DFT results

As measured, SnO2 (P42/mnm) has a volume of 11.91 Å³/atom (diffraction). Within DFT-PBE, SnO2 (space group P6222) is found to have a volume per atom of 23 Å³ per atom.
ordered NiGe0.125Si0.875 (space group #8) (biaxial ε∥ = -1.6%, (001) plane) was studied in PET-OMAD-S (machine-learned potential), where its volume per atom equals 12 Å³ per atom.
Experimentally, unstrained Ti2N (I41/amd) has a volume of 12.58 Å³/atom (diffraction). Within GFN1-xTB (tight binding), δ′-dititanium nitride (biaxial ε∥ = -1%, (100) plane) is found to have a volume per atom of 12 Å³ per atom.
Within PET-OMat-S (machine-learned potential), CuZr (space group Cmcm) (+3% biaxial strain in the (100) plane) is found to have a volume per atom of 18 Å³ per atom.
Within DFT-PBE, LaTiAl2O6 (space group R32) is found to have a volume per atom of 10 Å³ per atom.
Pd5B (space group I4/mmm) (+2.4% uniaxial strain along [110]) was studied in PET-OMAD-S (machine-learned potential), where its volume per atom equals 14 Å³ per atom.
Within DFT-PBE, ordered Hf0.6Zr0.4N (space group #12) (biaxial ε∥ = +4.5%, (001) plane) is found to have a volume per atom of 13 Å³ per atom.
Experiment gives Ag2CO3 (P21/m) a volume of 12.57 Å³/atom (diffraction). Within RPBE, silver carbonate (space group #12) is found to have a volume per atom of 15 Å³ per atom.
Within DFT-PBE, FePdB2 (space group #38) is found to have a volume per atom of 9 Å³ per atom.
Experimentally, unstrained IrO2 (P42/mnm) has a volume of 10.68 Å³/atom (diffraction). Within DFT-PBEsol, iridium oxide (space group #136) (under uniaxial strain of -1% in the [001] direction) is found to have a volume per atom of 10 Å³ per atom.
AgCuSn (space group #139) (under uniaxial strain of -1% in the [110] direction) was studied in DFT-PBE, where its volume per atom equals 19 Å³ per atom.
Within DFT-PBE, Pb2TiNbO6 (space group #123) is found to have a volume per atom of 13 Å³ per atom.
SnPtSe4 (space group #10) was studied in r2SCAN+D3(BJ), where its volume per atom equals 24 Å³ per atom.
In2Sc5N7 (space group #119) was studied in PET-OMat-S (machine-learned potential), where its volume per atom equals 15 Å³ per atom.
Within DFT-PBE, ordered Hf0.4Zr0.6N (space group #166) is found to have a volume per atom of 12 Å³ per atom.
Experimentally, Mo (Im-3m) at ambient pressure has a volume of 15.58 Å³/atom (diffraction). bcc molybdenum (at 9 gigapascals) was studied in DFT-PBE, where its volume per atom equals 15 Å³ per atom.
ZrNbN2 (space group #123) (under uniaxial strain of +1.5% in the [100] direction) was studied in PET-MAD-S 1.6 (machine-learned potential), where its volume per atom equals 12 Å³ per atom.
Ni3AgCuIn (space group #156) was studied in DFT-PBEsol, where its volume per atom equals 13 Å³ per atom.
Experiment gives CoFe (Pm-3m) a volume of 11.66 Å³/atom (diffraction). B2 CoFe (space group #221) was studied in EAM (force field), where its volume per atom equals 11 Å³ per atom.
In experiments on LaScO3 (Pnma), the volume is 13.31 Å³/atom (diffraction). lanthanum scandate (space group #156) was studied in DFT-PBEsol, where its volume per atom equals 14 Å³ per atom.
Within DFT-r2SCAN, GaAlPSb (space group Pmm2) is found to have a volume per atom of 24 Å³ per atom.
Within PBE+U, V2InSe2O10 (space group P1) is found to have a volume per atom of 16 Å³ per atom.
AlB7N8 (space group #35) (under uniaxial strain of -1% in the [100] direction) was studied in PBE+D3(BJ), where its volume per atom equals 9 Å³ per atom.
Experimentally, unstrained SnF2 (P212121) has a volume of 18.11 Å³/atom (diffraction). Within LAK, γ-SnF2 (space group P41212) (-1% biaxial strain in the (001) plane) is found to have a volume per atom of 18 Å³ per atom.